DFT results

DFT (r2SCAN) predicts that CoRu2P2O10 in P21/c has a magnetic moment of 0.00 μB/atom.
DFT (PBEsol) gives ordered Sc0.5Ga0.5N in #74 a formation energy of -1.05 eV/atom.
MACE-MPA-0 (machine-learned potential) gives Ni5Pd4Fe2Mn in #25 (ε_biax = +1.2% in the (100) plane) a volume of 13.1 Å³/atom.
PET-OMAD-S+D3(BJ) (machine-learned potential) predicts that Sc2GaLaO6 in #146 (ε_biax = -1.2% in the (10-10) plane) has an energy relative to the unstrained cell of 2.389 meV/atom and a mean in-plane stress, positive in tension of -2.393 GPa.
MACE-MPA-0 (machine-learned potential) predicts that In4Si3O12 in I-43d has a bulk modulus of 73 GPa.
DFT-LDA gives Sc2B3As5 in #42 (0.5 GPa) a density of states within about 0.2 eV of the Fermi level of 0.347 states/eV per atom.
DFT (PBE) gives GaSrNO2 in #123 (fixed SrFeNO2 cell) a mean distance to the nearest neighbour of 2.055 Å and a mean distance from the Ga site to its 6 nearest neighbours of 1.931 Å.
DFT (PBE) gives NbInO4 in #52 (fixed BiNbO4 cell) a mean distance to the nearest neighbour of 1.931 Å and a mean distance from the In site to its 4 nearest neighbours of 2.118 Å.
PBE+U gives AlMnKF6 in #74 a lattice constant a of 7.235 Å, a lattice constant b of 7.342 Å and a lattice constant c of 10.20 Å.
DFT (PBE) gives rutile WO2 in #136 a volume of 11.3 Å³/atom. Measurements on WO2 (P21/c) find a volume of 11.09 Å³/atom (diffraction).
MACE-MPA-0 (machine-learned potential) predicts that Ti4VN5 in R-3m has an elastic constant C44 of 175.6 GPa, a Poisson's ratio (Hill average) of 0.251, a longitudinal speed of sound in a polycrystal of 8.810 km/s, a transverse speed of sound in a polycrystal of 5.078 km/s and an elastic Debye temperature of 797.0 K.
GFN1-xTB (tight binding) gives h-BN (uniaxial strain ε = +0.5% along [1-100]) a volume of 9.2 Å³/atom. When unstrained BN (P63/mmc) is measured, the volume is 9.04 Å³/atom (diffraction).
DFT-LDA gives ordered Mg0.5Cd0.5Se in #122 a formation energy of -0.89 eV/atom.
PET-OMat-S+D3(BJ) (machine-learned potential) gives Ti3Si3N8 in #174 a shear modulus (Hill average) of 53.71 GPa, a Young's modulus (Hill average) of 146.3 GPa, an elastic constant C11 of 239.5 GPa, an elastic constant C12 of 158.1 GPa, an elastic constant C13 of 111.1 GPa and an elastic constant C33 of 359.7 GPa.
MACE-MPA-0 (machine-learned potential) predicts that CuAl3 in P-6m2 has a volume of 15.0 Å³/atom.
PBE+SOC predicts that Ru8Nb4TaTi3 in #99 (4 GPa) has a theoretical band gap of 0.00 eV.